Calculated properties

When TiMo3Co3NiSi4 in Pm is calculated with DFT (r2SCAN), the volume is 12.1 Å³/atom.
We ran DFT (r2SCAN) on PdMo₂ in P2₁/m and found that its volume is 15.3 Å³/atom.
When GaCuPt₂ in I4/mmm is calculated with DFT (r2SCAN), the volume is 13.9 Å³/atom.
When TiAl₂La₂BaO₉ in P3c1 is calculated with DFT (r2SCAN), the volume is 11.5 Å³/atom.
When α-NbO₅P is calculated with rev-vdW-DF2, the volume is 12.1 Å³/atom. In the lab, NbO5P (P4/n) shows a volume of 11.97 Å³/atom (298 K, diffraction).
We ran r2SCAN+rVV10 on LiP3 in Cmcm and found that its volume is 19.3 Å³/atom.
When MoFeSi in Cmcm is calculated with r2SCAN+rVV10, the volume is 12.3 Å³/atom.
When BiIn₃AuNa in Cmcm is calculated with DFT (r2SCAN), the volume is 25.9 Å³/atom.
We ran r2SCAN+rVV10 on Pt₂Sb₃Te in P2₁ and found that its volume is 23.2 Å³/atom.
We ran DFT (r2SCAN) on Ag₃LiF₂ in P3̄m1 and found that its volume is 12.9 Å³/atom.
When Au2In2Sn in P63/mmc is calculated with DFT (r2SCAN), the volume is 23.4 Å³/atom.
When Hg₂Ti₃C₂ in R3̄m is calculated with DFT (r2SCAN), the volume is 14.4 Å³/atom.